mBJ predicts that ScCu2InO4 [P2/m, no. 10] ((001) biaxial strain, ε = -1%) (remark: doubtful) has a hole mass (harmonic mean over directions) of 4.746 m_e.

DFT (PBEsol) gives IrCo3GeSi3 [R3, no. 146] (pressure: 5 GPa) a volume of 11 Å³/atom.

PET-OMat-S (machine-learned potential) predicts that tungsten(VI) oxide [Pm-3m, no. 221] ((001) biaxial strain, ε = +0.8%) has a volume of 15 Å³/atom. Measurements on unstrained WO3 (P21/c) find a volume of 13.22 Å³/atom (diffraction).

r2SCAN meta-GGA predicts that K6Si2O7 [P21/c, no. 14] ((100) plane strained biaxially by +4.5%, remaining dimensions unchanged) has an energy relative to the unstrained cell of 20.14 meV/atom and a mean in-plane stress, positive in tension of 4.076 GPa.

SevenNet-0 (machine-learned potential) gives CuSbZr2O6 [P4/mmm, no. 123] a volume of 14 Å³/atom.

PBE+D3(BJ) predicts that β-Mg2P2O7 [C2/m] (+1.6% biaxial strain in the (001) plane) has a hole mass (harmonic mean over directions) of 2.175 m_e.

DFT (PBEsol) predicts that Zr4CAs4 [I4/mmm, no. 139] ((001) biaxial strain, ε = -1.2%) (remark: doubtful) has an energy relative to the unstrained cell of 2.539 meV/atom.

DFT (PBEsol) gives ordered AlP0.25As0.5Sb0.25 [Aem2, no. 39] (remark: doubtful) an electron effective mass of 0.28 m_e.